Formula	Space group	Functional	Mean atomic volume [Å³/atom]	expt.
uranium tetraboride	P4/mbm, tetragonal	DFT (r2SCAN)	10.1	volume 9.97 Å³/atom (diffraction)
InPd5Sn	P4/mmm, tetragonal	DFT (r2SCAN)	17.3	-
LiCu6Al6	Immm	DFT (r2SCAN)	13.8	-
C3H10CaCl2N2O4	P-1, triclinic	r2SCAN+rVV10	10.8	volume 11.55 Å³/atom (293 K, diffraction)
MgSc2MoO6	P1	r2SCAN+U	11.3	-
GeKScTe3	P2_1/m, monoclinic	r2SCAN+rVV10	32.5	-
Bi3Sb2Sc6Te	C2/m, monoclinic	r2SCAN+rVV10	25.9	-
C28H24Cl2CuN16O8	P-1, triclinic	r2SCAN+rVV10	10.0	-
CRhTi3	Cmcm, orthorhombic	DFT (r2SCAN)	13.8	-
S8ScTl4Y3	R-3m, rhombohedral	r2SCAN+rVV10	25.0	-
AsCeP4	P2_1/m, monoclinic	DFT (r2SCAN)	22.5	-
Ir3Pu5	I4/mcm, tetragonal	DFT (r2SCAN)	22.4	volume 21.39 Å³/atom (diffraction)
lithium sodium carbonate	P-62m, hexagonal	DFT (r2SCAN)	11.0	NaLiCO3 (P1): volume 10.78 Å³/atom (295 K, diffraction)
ordered NaMg0.5Zn0.5F3	P2_1/c, monoclinic	DFT (r2SCAN)	11.3	-
Cu3FeNa4O8	R-3m, rhombohedral	r2SCAN+U	10.2	-
Ca3Rh2Cu	P4/mmm	DFT (r2SCAN)	20.4	-